F3 Li2 Rb1 (Immm) / DFT-PBEsol / polycrystalline shear modulus in the Voigt-Reuss-Hill approximation 17.37 GPa / Young's modulus (Voigt–Reuss–Hill average) 46.57 GPa / Poisson's ratio from the Hill-averaged bulk and shear moduli 0.341 / speed of sound (longitudinal, polycrystalline) 4.493 km s⁻¹ / polycrystalline shear wave velocity 2.208 km s⁻¹
Cu1 P1 Si1 Zr1 (P4/nmm) / PET-OMAD-S (machine-learned potential) / atomic volume 14.8 Å³/atom
Pt1 S2 Se2 Ti1 (P3m1) / HSE06+D3(BJ) (remark: doubtful: it includes the strain energy of another functional's geometry) / ΔE$_f$ -0.92 eV atom⁻¹
Au1 La1 S3 Sr1 (Cmcm), cell parameters taken from SrYAuS$_3$ / DFT-PBEsol / lowest zone-center optical phonon frequency (negative if imaginary) 47.41 1/cm
Al1 B1 Ga2 N3 P1 (Pm) / DFT-HSE06 / calculated E$_g$^dir 1.908 eV / direction-averaged hole mass m$_h$ (harmonic mean) 0.427 mₑ / polycrystalline shear modulus in the Voigt-Reuss-Hill approximation 115.4 GPa / Young's modulus (Voigt–Reuss–Hill average) 287.0 GPa / Poisson's ratio from the Hill-averaged bulk and shear moduli 0.243 / speed of sound (longitudinal, polycrystalline) 8.646 km s⁻¹
Cl1 I3 Rb1 S1 Ta1 (P1) / DFT-r2SCAN / average ε$_∞$ 4.293 / directionally averaged long-wavelength refractive index 2.072
Br2 Fr1 Na2 O1 Rb1 (I4mm) / PET-MAD-S 1.6+D3(BJ) (machine-learned potential) / atomic volume 29.7 Å³/atom
Cu1 Ir2 Ta1 (I4/mmm), +1.6% (001) biaxial strain, out-of-plane dimension fixed / DFT-r2SCAN / lowest zone-center optical phonon frequency (negative if imaginary) 123.0 1/cm
L12 VRh$_3$, -1.2% axial strain in the [001] direction / DFT (LDA) / density of electronic states g(E) within roughly 0.2 eV on either side of the Fermi level 0.580 states/eV per atom / average v$_F$ 4.990 10⁵ m/s / strain energy E$_s$ 1.942 meV per atom / axial stress under uniaxial loading (tensile positive) -4.139 GPa
Nb6RhGa (Pm-3) / DFT-PBEsol / B$_0$ 197 GPa
HfPtO4 (I41md) / HSEsol / calculated E$_g$^dir 2.867 eV / direction-averaged hole mass m$_h$ (harmonic mean) 1.504 mₑ / polycrystalline shear modulus in the Voigt-Reuss-Hill approximation 95.05 GPa / Young's modulus (Voigt–Reuss–Hill average) 254.4 GPa / C$_{11}$ 508.5 GPa / C$_{12}$ 24.59 GPa
Br1 I5 In1 Na1 Sr2 (P1) / DFT-HSE06 (remark: doubtful: it includes the strain energy of another functional's geometry) / mixing enthalpy with respect to R3 NaSr$_2$InBr$_6$ and R3 NaSr$_2$InI$_6$ 0.657 meV per atom
Bi3ScS3Te3 (Pm) / rVV10 / lowest zone-center optical phonon frequency (negative if imaginary) 37.68 1/cm
Ag3 Co1 Pd2 Sc3 Zn3 (Imm2) / DFT-r2SCAN / density 7.875 g/cc / average nearest-neighbor distance ⟨d$_{NN}$⟩ 2.726 Å / unit-cell edge length a 4.512 Å / b-axis length 13.55 Å / lattice parameter c 6.390 Å / mean nearest-neighbour (NN) distance of palladium for a coordination number of 8 2.785 Å
Al1 O1 Sc2 Ti1 (P4/mmm) / OFR2 / atomic volume 15.5 Å³/atom
N1 Sn4 (Cmmm) / DFT (LDA) / ΔE$_f$ 0.22 eV atom⁻¹
Al1 Cs1 Cu1 F6 (C2) / SevenNet-0 (machine-learned potential) / polycrystalline shear modulus in the Voigt-Reuss-Hill approximation 11.58 GPa / Young's modulus (Voigt–Reuss–Hill average) 30.79 GPa / Poisson's ratio from the Hill-averaged bulk and shear moduli 0.330 / speed of sound (longitudinal, polycrystalline) 3.561 km s⁻¹ / polycrystalline shear wave velocity 1.794 km s⁻¹ / Debye temperature (elastic) 231.5 K
Ge1 O4 Sn1 (P-42$_1$m) / r²SCAN+rVV10 / ΔE$_f$ -1.89 eV atom⁻¹
Be1 Br1 Cl3 Cu2 (Cm), -2.4% (010) biaxial strain, out-of-plane dimension fixed / DFT-r2SCAN / lowest zone-center optical phonon frequency (negative if imaginary) 51.55 1/cm
Ga4 Mn1 Re3 Si4 (I4mm) / DFT (LDA) (remark: doubtful: it includes the strain energy of another functional's geometry) / ΔE$_f$ -0.33 eV atom⁻¹
Ge1 P1 Sr1 Zn2 (I4mm) / DFT-HSE06 / density of electronic states g(E) within roughly 0.2 eV on either side of the Fermi level 0.142 states/eV per atom
In1 Ni2 Pt3 (P4/mmm) / DFT-r2SCAN / magnetic moment 0.37 μB per atom
Cu1 Hf1 Pt2 (P4/mmm) / GAM / ΔE$_f$ -0.60 eV atom⁻¹
lithium manganese(III) oxide (P2/c) / DFT-HSE06 / max. atomic spin moment m$_s$ 3.406 μB; vs measured: LiMnO2 (Pmmn): ordered moment = 3.69 μB (for Mn, at 11 K, by neutron diffraction, on a powder)